Computed values

Within MS-PBEl, V4N (vanadium nitride) (space group Cmmm, orthorhombic) is found to have a volume of 11.8 Å³/atom. Nd3SrN (neodymium strontium nitride) (space group Pm-3m, cubic) was studied in MACE-MPA-0 (machine-learned potential), where its volume equals 28.9 Å³/atom. RuW3CN3 (space group Amm2) was studied in r²SCAN, where its volume equals 10.3 Å³/atom. Within PBEsol, CsZn4BiAs2 (cesium zinc bismuth arsenide) (space group P4/mmm, tetragonal) (uniaxially strained by +1% along [001]) is found to have a volume of 24.5 Å³/atom. Sc2AsO (space group R-3m, rhombohedral) was studied in r²SCAN, where its volume equals 15.4 Å³/atom. Within r²SCAN+rVV10, SnCd3S2Se2 (space group R3m, rhombohedral) is found to have a volume of 22.3 Å³/atom. Within HSE12s, GaP (gallium phosphide) (space group P6_3/mmc, hexagonal) (2 GPa) is found to have a volume of 16.5 Å³/atom. In experiments on GaP (F-43m) at ambient pressure, the volume is 20.24 Å³/atom (diffraction). BaAg2S2 (space group I41/amd) was studied in PET-OMat-S (machine-learned potential), where its volume equals 27.6 Å³/atom. In the lab, BaAg2S2 (P-3m1) shows a volume of 23.97 Å³/atom (diffraction).